Calculations on trigonal CdZn₅S₄Se₂ (P3m1) (at p = 0.5 GPa) with Stillinger-Weber (force field) yield a V/N of 21 Å³ per atom.

Calculations on rhombohedral nickel monoselenide (R3̄m) with rVV10 yield a V/N of 19 Å³ per atom. In experiments on NiSe (P63/mmc), the volume is 15.55 Å³/atom (diffraction).